First-principles data

## monoclinic ordered Ge₂.₅Sn₀.₅N₄ (space group Pm, no. 6)
PBE results
mean distance from the Sn site to its 4 nearest neighbours: 2.007 Å

## tetragonal niobium arsenide (NbAs) (space group I4₁md, no. 109), +2.4% uniaxial strain along [001]
SevenNet-l3i5 (machine-learned potential) results
volume: 18.0 Å³/atom
experiment: unstrained NbAs (I41md): volume = 17.39 Å³/atom (diffraction)

## tetragonal CdSnO₂ (space group P4/mmm, no. 123)
LDA results
density of states within about 0.2 eV of the Fermi level: 0.138 states/eV per atom

## orthorhombic W₂MoSi₆ (space group C222, no. 21), +2% biaxial strain in the (001) plane
CHGNet 0.3.0 (machine-learned potential) results
lowest optical phonon at the zone centre (negative if imaginary): 39.57 cm⁻¹

## WRe₂S₃Se₃, two-dimensional (2D) nanosheet, -1% biaxial strain in its plane
PBE results
energy relative to the unstrained cell: 2.501 meV/atom
mean in-plane stress, positive in tension: -1.323 N/m

## L12 Ni3Fe (space group Pm-3m), -4.5% biaxial strain in the (001) plane, other dimensions held
MEAM (force field) results
energy relative to the unstrained cell: 68.24 meV/atom
mean in-plane stress, positive in tension: -24.25 GPa

## tetragonal PbMgO₂ (space group P4mm, no. 99)
rev-vdW-DF2 results
calculated band gap: 1.76 eV

## cubic B₄PN₃ (space group P4̄3m, no. 215)
GFN1-xTB (tight binding) results
lowest optical phonon at the zone centre (negative if imaginary): 456.8 cm⁻¹

## orthorhombic AlGa₂N₃ (space group Imm2, no. 44)
PBEsol results
energy relative to the Cc order: 0.165 meV/atom

## orthorhombic antimony sulfochloride (SbSCl) (space group Pnma, no. 62)
HSE06@PBE results
calculated band gap: 2.25 eV

## hexagonal AlBN₂ (space group P6̄m2, no. 187)
HSE06@PBE results
calculated band gap: 3.78 eV

## trigonal ordered HgSe₀.₅Te₀.₅ (space group P3m1, no. 156), on the lattice of Cd2SeTe
PET-OMat-S (machine-learned potential) results
elastic constant C44: 10.69 GPa
Poisson's ratio (Hill average): 0.360
longitudinal speed of sound in a polycrystal: 2.753 km/s
transverse speed of sound in a polycrystal: 1.286 km/s
elastic Debye temperature: 134.3 K

## tetragonal BaCuSeF (space group P4/nmm, no. 129)
PET-MAD-S 1.6 (machine-learned potential) results
volume: 20.4 Å³/atom

## triclinic Ta₂W₂Se₇Te (space group P1, no. 1), +2.4% uniaxial strain along [001], other dimensions held
PBE+D3(BJ) results
remark: doubtful: it relaxed to a cell whose proportions differ from the given one's by over 8%
density of states within about 0.4 eV of the Fermi level: 0.495 states/eV per atom
energy relative to the unstrained cell: 5.472 meV/atom
uniaxial stress, positive in tension: 3.511 GPa

## orthorhombic ZrTi₂VSi₄ (space group Pmmm, no. 47), +4.5% shear strain between [100] and [010]
PBEsol results
mean distance to the nearest neighbour: 2.570 Å
shortest distance from Ti to its first shell of neighbours: 2.525 Å
longest distance from Ti to its first shell of neighbours: 2.942 Å

## tetragonal HfWO₅ (space group I4mm, no. 107)
CHGNet 0.3.0 (machine-learned potential) results
volume: 19.5 Å³/atom

## orthorhombic W₂TiVO₈ (space group Pmmm, no. 47), +1.8% shear strain between [010] and [001]
r2SCAN results
density of states within about 0.4 eV of the Fermi level: 0.623 states/eV per atom
energy relative to the unstrained cell: 4.871 meV/atom

## monoclinic SnGe₂Se₃ (space group Cm, no. 8), +3% shear strain between [001] and [010]
HSEsol results
calculated band gap: 0.28 eV

## Sb3Ga3N4As2 (space group P3m1)
PET-MAD-S 1.6 (machine-learned potential) results
remark: without LO-TO splitting
top optical phonon: 559 cm-1

## β-iron monoboride, -0.8% biaxial strain in the (001) plane
r2SCAN results
calculated band gap: 0.00 eV
experiment: unstrained FeB (Pnma): band gap = 0 eV (a metal, no gap)

## ordered Mo₀.₅W₀.₅Te₂, two-dimensional (2D) nanosheet, +1.5% biaxial strain in its plane
PBE results
ionization energy: 4.78 eV

## tetragonal ordered ZnSe₀.₈Te₀.₂ (space group I4̄m2, no. 119), +1.5% shear strain between [110] and [001]
AM05 results
hole mass (harmonic mean over directions): 0.246 m_e

## orthorhombic SnSi₅C₄Ge₂ (space group Pmm2, no. 25)
PET-OMat-S (machine-learned potential) results
lowest optical phonon at the zone centre (negative if imaginary): 81.81 cm⁻¹

## tetragonal Sr₂TiNbO₆ (space group I4/m, no. 87), -1.5% biaxial strain in the (001) plane
AM05 results
density of states within about 0.2 eV of the Fermi level: 0.206 states/eV per atom
energy relative to the unstrained cell: 5.941 meV/atom
mean in-plane stress, positive in tension: -5.131 GPa